| Compound | Space group | Method | Volume [Å³ per atom] | expt. |
|---|---|---|---|---|
| BaPPt3 | P4mm | PBEsol | 19 | - |
| Ba2HgPd2 | Immm | r²SCAN+rVV10 | 27 | - |
| S3Sb2 | P21/m | PBEsol | 24 | S3Sb2 (Pnma): volume 24.33 Å³/atom (225 K, diffraction) |
| H3K3Pd | P4/mmm | r²SCAN+rVV10 | 21 | H3K3Pd (P42/mnm): volume 21.54 Å³/atom (diffraction) |
| cubic I6K2Pt | - | r²SCAN | 40 | I6K2Pt (P4/mnc): volume 37.90 Å³/atom (diffraction) |
| Au5Sn | R32 | PBE | 19 | volume 17.88 Å³/atom (diffraction) |
| Pd2SnWS4 | I-42m | r²SCAN+rVV10 | 21 | - |
| LaAgBi2 | P4/nmm | r²SCAN+rVV10 | 28 | - |
| O4Ti2Tl | Immm | r²SCAN+rVV10 | 14 | - |
| AlBO4Sn | Pnma | r²SCAN+rVV10 | 11 | - |
| AgAlTi2S6 | P-31m | r²SCAN | 20 | - |
| InLiMgPd | F-43m | r²SCAN | 17 | - |
| AgPdTh4 | I422 | r²SCAN | 27 | - |
| I6IrTl | R-3m | rev-vdW-DF2 | 43 | - |
| Br6HfPb | R-3 | r²SCAN+rVV10 | 32 | - |
| BeCaSi2 | Cmcm | r²SCAN+rVV10 | 17 | - |